We ran PET-OMat-S+D3(BJ) (machine-learned potential) on ordered MoSe$_{1.25}$Te$_{0.75}$ in No. 156 ((0001) plane strained biaxially by +1.2%) and found that its V/N is 22 Å^3/atom. When a sheet of TaSe2 is calculated with PBEsol (remark: without LO-TO splitting), the ω$_{max}$(Γ) is 259 cm⁻¹. We ran r²SCAN on ScGe$_2$SbTe$_5$ in No. 156 ((0001) plane strained biaxially by -0.75%) and found that its calculated energy band gap is 0.3 eV. When antiperovskite ZnMn$_3$C in No. 221 (ferromagnetic (111) planes stacked antiferromagnetically) is calculated with PBE, the V/N is 11 Å^3/atom. We ran PBEsol on Ga3As2Sb in P3m1 and found that its lattice parameter a is 4.102 Å, its cell parameter along the c axis is 20.28 Å, its theoretical density is 5.403 g cm⁻³ and its mean nearest-neighbour distance is 2.495 Å. When Na2TaAsO6 in R-3 is calculated with r²SCAN, the hole eff. mass (directional harmonic avg.) is 2.170 m₀. We ran LDA on SnTiO$_4$ in No. 65 and found that its calculated energy band gap is 1.7 eV. When VTaO$_5$ in No. 63 (lattice parameters set to TaNbO$_5$ values) is calculated with PBEsol, the calculated minimum vertical band gap is 0.152 eV. When ordered InTe$_{0.5}$S$_{0.5}$ in No. 166 is calculated with PBE, the mean density of states in a window of roughly ±0.2 eV centred on E$_F$ is 0.511 states/eV per atom and the Fermi-surface average of v$_F$ is 6.805 10⁵ m/s. When TaPbO$_3$ in No. 221 is calculated with optB88-vdW, the bulk modulus K is 194 GPa. When wurtzite CuI in P63mc is calculated with GFN1-xTB (tight binding), the V/N is 30 Å^3/atom. In experiments on it, the volume is 28.51 Å³/atom (diffraction). We ran PBE+D3(BJ)+SOC on SiWO$_5$ in No. 107 and found that its effective mass of electrons is 1.06 m₀.